Calculated properties

Task: estimate the DFT (PBEsol) result for GaAlNBi (Pmm2).
Answer: cell volume per atom 19.4 Å³ per atom

Task: estimate the DFT (PBE) result for LiPd2As (Fm-3m).
Answer: cell volume per atom 14.6 Å³ per atom

Task: estimate the DFT (PBE) result for HfCr6Ga6 (Immm).
Answer: cell volume per atom 14.3 Å³ per atom

Q: What does MACE-MPA-0 (machine-learned potential) give for KLaTi2O6 (Amm2)?
A: The cell volume per atom is 12.3 Å³ per atom.

Q: What does r2SCAN meta-GGA give for Cu2ZnSnS4 (I-4) (+2% biaxial strain in the (001) plane)?
A: The cell volume per atom is 20.1 Å³ per atom.
As measured, unstrained Cu2ZnSnS4 (I-4) has a volume of 20.02 Å³/atom (293 K, diffraction).

Task: estimate the DFT (PBEsol) result for InGa3Al2P2As4 (P1) (P1 order with 43% unlike pairs).
Answer: cell volume per atom 22.7 Å³ per atom

Task: estimate the SevenNet-0+D3(BJ) (machine-learned potential) result for SrAl2TiO6 (R32) (at 5 GPa).
Answer: cell volume per atom 9.9 Å³ per atom

Task: estimate the DFT (PBEsol) result for chalcopyrite copper gallium diselenide.
Answer: cell volume per atom 21.5 Å³ per atom
Experimentally, CuGaSe2 (I-42d) has a volume of 21.76 Å³/atom (293 K, diffraction).

Task: estimate the SevenNet-l3i5 (machine-learned potential) result for Ti3NbN4 (P4/mmm) (+2.4% uniaxial strain along [110]).
Answer: cell volume per atom 10.1 Å³ per atom

Task: estimate the r2SCAN meta-GGA result for TlI (Fm-3m).
Answer: cell volume per atom 43.8 Å³ per atom
In experiments on TlI (Pm-3m), the volume is 36.99 Å³/atom (diffraction).

Q: What does DFT (PBE) give for tetragonal La2CoO4 (I4/mmm) (spins ferromagnetic)?
A: The cell volume per atom is 13.4 Å³ per atom.
As measured, La2CoO4 (Cmce) has a volume of 13.50 Å³/atom (diffraction).

Task: estimate the r2SCAN+rVV10 result for bcc vanadium (at 20 GPa).
Answer: cell volume per atom 12.1 Å³ per atom
Experimentally, V (Im-3m) at ambient pressure has a volume of 13.89 Å³/atom (diffraction).

Q: What does DFT (PBE) give for ZrHfC2 (P4/mmm)?
A: The cell volume per atom is 12.8 Å³ per atom.

Task: estimate the MACE-MPA-0 (machine-learned potential) result for CrNbCSi (R3m).
Answer: cell volume per atom 12.5 Å³ per atom

Task: estimate the PET-OMat-S+D3(BJ) (machine-learned potential) result for geikielite (MgTiO3) (R-3).
Answer: cell volume per atom 10.3 Å³ per atom
Measurements on it find a volume of 10.25 Å³/atom (diffraction).

Q: What does DFT (PBE) give for MoCoSi (F-43m)?
A: The cell volume per atom is 14.2 Å³ per atom.

Q: What does r2SCAN+D4 give for SrCdZnAs2 (P3m1) (+1% biaxial strain in the (0001) plane)?
A: The cell volume per atom is 24.3 Å³ per atom.

Task: estimate the rev-vdW-DF2 result for ordered Sn0.75Ge0.25S (Cm).
Answer: cell volume per atom 24.3 Å³ per atom

Q: What does optB86b-vdW give for ScPb2PS6 (Fm-3m)?
A: The cell volume per atom is 21.0 Å³ per atom.

Q: What does GFN1-xTB (tight binding) give for ordered Ga0.75Al0.25N (P-43m) (+1% biaxial strain in the (001) plane)?
A: The cell volume per atom is 12.9 Å³ per atom.

Task: estimate the MACE-MPA-0 (machine-learned potential) result for Pb2TiNbO6 (P4/mmm).
Answer: cell volume per atom 13.3 Å³ per atom

Q: What does DFT (PBE) give for Pb8S2Se3Te3 (Pmm2) (+1% uniaxial strain along [001])?
A: The cell volume per atom is 32.2 Å³ per atom.

Q: What does DFT-LDA give for HgBi2TiO6 (P4mm)?
A: The cell volume per atom is 14.4 Å³ per atom.

Task: estimate the revPBE result for MnS (manganese(II) sulfide) (P63/mmc) (remark: not the ground state; doubtful: it relaxed to a cell whose proportions differ from the given one's by over 8%).
Answer: cell volume per atom 17.4 Å³ per atom
In experiments on MnS (F-43m), the volume is 21.95 Å³/atom (diffraction).